First-principles data

Ca2PtSe in P4/mmm | GGA-PBEsol (remark: doubtful: two programs disagree under PBEsol) | electron effective mass: 0.14 electron masses
NiSn in #221 | DFT-LDA | volume: 15.2 Å³ per atom; vs measured: NiSn (P63/mmc): volume = 18.18 Å³/atom (diffraction)
VMoSb4 in #8 | GGA-PBEsol | bulk modulus: 111 GPa
Cu2CdGeSSe3 in #8, external pressure of 4 GPa | GGA-PBEsol (remark: without LO-TO splitting) | highest zone-center phonon: 364 cm⁻¹
LiTiPdAl in #216 | HSE | computed smallest direct gap: 1.627 eV | hole mass (harmonic mean over directions): 0.916 m_e
MgZr3N in #221, with the lattice vectors of MgTi3N | r²SCAN | mean distance to the nearest neighbour: 2.262 Å | mean distance from the Zr site to its 2 nearest neighbours: 2.089 Å
BaSrCd4N4 in #12 | PET-OMAD-S (machine-learned potential) | transverse speed of sound in a polycrystal: 2.686 km/s | elastic Debye temperature: 347.1 K
Mn2Bi in #129 | WC (remark: not the ground state) | density of states within about 0.2 eV of the Fermi level: 0.733 states/eV per atom | spin polarisation near the Fermi level: -26.58 % | largest spin moment on one atom: 3.675 μB
Sn4AsIBr4 in #8 | evGW0@PBEsol | computed band gap: 1.03 eV
LaGaAl3 in #107 | r²SCAN+SOC | volume: 20.7 Å³ per atom
TiRhAs in #216, ε_[111] = -1%, uniaxial | r²SCAN | energy relative to the unstrained cell: 1.118 meV/atom | uniaxial stress, positive in tension: -2.007 GPa
Bi2Te3-type In2Te3, +2.4% strain along the [0001] axis, no transverse cell relaxation | HSEsol | density of states within about 0.2 eV of the Fermi level: 0.222 states/eV per atom
Nb2WO8 in #8 | r²SCAN | volume: 14.0 Å³ per atom
ZrPtAl in #194 | EAM (force field) | shear modulus (Hill average): 30.65 GPa | Young's modulus (Hill average): 85.10 GPa | elastic constant C11: 189.2 GPa | elastic constant C12: 115.7 GPa | elastic constant C13: 90.76 GPa | elastic constant C33: 175.0 GPa
Ba4AsSe2I in #10 | WC | computed band gap: 0.35 eV
SrMgS2O8 in #148, +3% biaxial strain parallel to (0001) | r²SCAN | lowest optical phonon at the zone centre (negative if imaginary): 82.73 cm⁻¹